Computed values

crystal & space group & system & experimental value & functional & remark & cell volume per atom [Å3/atom] \\
\hline
wurtzite magnesium telluride & P6$_3$mc & - & volume 32.42 Å³/atom (diffraction) & PBEsol & - & 33 \\
matlockite-type BaFCl & P4/nmm & at 4.5 GPa & BaFCl (P4/nmm) at ambient pressure: volume 23.25 Å³/atom (diffraction) & PET-OMAD-S+D3(BJ) (machine-learned potential) & - & 20 \\
ordered Sc$_{0.5}$In$_{0.5}$N & P3m1 & -1% biaxial strain in the (0001) plane & - & r2SCAN & - & 15 \\
ordered W$_{0.5}$Mo$_{0.5}$GeSi & P4mm & - & - & SCAN & - & 14 \\
hexagonal lithium antimonide & P6$_3$/mmc & - & volume 19.88 Å³/atom (diffraction) & PET-OMAD-S (machine-learned potential) & - & 19 \\
KPtS$_6$I & P-31m & - & - & PET-OMat-S (machine-learned potential) & - & 29 \\
Ti$_3$Nb$_3$Al$_2$C$_4$ & P3m1 & +0.5% biaxial strain in the (0001) plane & - & PBEsol & - & 13 \\
silica (SiO$_2$) & C2/c & - & volume 17.22 Å³/atom (diffraction) & rigid-ion Morse (force field) & doubtful: it relaxed to a cell whose proportions differ from the given one's by over 8% & 13 \\
ordered BaZr$_{0.5}$Ti$_{0.5}$O$_3$ & Fm-3m & +4.5% biaxial strain in the (001) plane & - & PET-OMAD-S+D3(BJ) (machine-learned potential) & - & 14 \\
CrVO4-type PVO$_4$ & Cmcm & no spin & PVO4 (Cmcm): volume 10.65 Å³/atom (diffraction) & PBEsol & - & 10 \\
Cd$_3$S$_2$Se & Imm2 & - & - & PET-OMat-S (machine-learned potential) & - & 27 \\
dhcp Mg & P63/mmc & started as P63/mmc & - & PBE & - & 23 \\
V & Im-3m & - & volume 13.78 Å³/atom (diffraction) & rev-vdW-DF2 & - & 13 \\
ordered In$_{0.5}$Ga$_{0.5}$As$_{0.5}$Sb$_{0.5}$ & Cm & +1% biaxial strain in the (010) plane & - & PET-OMat-S (machine-learned potential) & - & 30 \\
scandium monochloride (ScCl) & R-3m & - & - & rev-vdW-DF2 & - & 23 \\
ordered Sn$_{0.5}$Si$_{0.5}$C & P3m1 & P3m1 order with 12% unlike pairs & - & PET-OMat-S (machine-learned potential) & - & 13 \\
ordered Sn$_{0.1}$Ge$_{0.1}$Si$_{0.8}$ & R3m & +0.75% biaxial strain in the (0001) plane & - & PBEsol & - & 22 \\
ScIn$_3$O$_6$ & R3 & - & - & PBEsol & - & 12 \\
Al$_4$As$_3$Bi & P3m1 & - & - & SevenNet-l3i5+D3(BJ) (machine-learned potential) & - & 25 \\
In2Ga3N5 & R3m & +2% biaxial strain in the (0001) plane & - & GFN1-xTB (tight binding) & - & 15 \\
PtVSe4 & C2/m, No. 12 & -0.8% biaxial strain in the (100) plane & - & PBE+D3(BJ) & - & 20 \\
ordered SrMo$_{0.5}$W$_{0.5}$O$_4$ & I-4 & - & - & PBE & - & 15 \\
ScIn2GaO6 & R3 & -1.5% biaxial strain in the (10-10) plane & - & SevenNet-l3i5 (machine-learned potential) & - & 12 \\
AlInSb2 & P-4m2 & - & - & SevenNet-0 (machine-learned potential) & - & 33 \\
TaWGa$_6$ & C2/m & - & - & r2SCAN & - & 15 \\
TaW$_3$S$_6$Te$_2$ & P3m1 & -0.75% uniaxial strain along [1-100] & - & PBE+D3(BJ) & - & 19 \\
copper(II) sulfide (CuS) & Cccm & - & CuS (P63/mmc): volume 17.01 Å³/atom (diffraction) & PBEsol & - & 17 \\
Li$_2$TaSbO$_6$ & P4/m & - & - & PBE & - & 12 \\
NbGa3 & I4/mmm & at 15 GPa & NbGa3 (I4/mmm) at ambient pressure: volume 15.69 Å³/atom (diffraction) & PBEsol & - & 14 \\
CuAu-I ordered In$_{0.5}$Ga$_{0.5}$As & - & - & - & LDA & - & 25 \\
ordered Ga$_{0.5}$Al$_{0.5}$As$_{0.5}$Sb$_{0.5}$ & R3m & - & - & SCAN & - & 26 \\
ordered Sc$_{0.5}$Ga$_{0.5}$N & P3m1 & +2% biaxial strain in the (11-20) plane & - & PBE & - & 14 \\